DFT results

| formula | space group | theory | result | lab value |
|---|---|---|---|---|
| SrCaCd2O4 | Cmmm | DFT-r2SCAN | formation enthalpy -2.17 eV per atom | - |
| CaTa2N3 | P63/mcm | DFT-r2SCAN | shear modulus 185 GPa; Young's modulus 452 GPa | - |
| LiCuIn2Te4 (100) | No. 82 | DFT-r2SCAN | surface energy per unit area 0.59 J/m2 | - |
| ScTaC | R-3m | DFT-r2SCAN | net magnetization 0.00 μB per atom | - |
| Sc2SbS (10-12) | No. 194 | DFT-r2SCAN | surface energy per unit area 0.94 J/m2 | - |
| NaGd2Te3 (010) | No. 71 | DFT-r2SCAN | surface energy per unit area 0.35 J/m2 | - |
| NaBeAs | No. 194 | DFT-r2SCAN | formation enthalpy -0.53 eV per atom | - |
| orthorhombic rubidium calcium trifluoride | - | G0W0 with spin-orbit coupling | theoretical energy gap 11.13 eV | RbCaF3 (Pm-3m): band gap 10.9 eV |
| white P | P-1 | at 0 K, the Pockels tensor | maximum clamped Pockels coefficient r^S 0.00 pm/V; maximum clamped electro-optic figure of merit n³r/ε (ε along the field) 0.00 pm/V; maximum clamped electro-optic figure of merit n³r 0.00 pm/V | - |
| HfTeSe4 | No. 10 | strained cells' levels (r2SCAN, without spin-orbit coupling) | hole deformation potential Ξ_h 2.7 eV | - |
| MnNi15Zn4 | No. 123 | DFT-r2SCAN | shear modulus 81 GPa; Young's modulus 213 GPa | - |
| epsilon-tungsten hemicarbide | - | DFT-r2SCAN | spectral bandwidth of optical hyperbolicity 0.00 eV; metric chroma (C*) 1; L* value 77; CIELAB a* 0.00; b* 1; lowest plasma energy ħω_p over all polarisations 5.02 eV | - |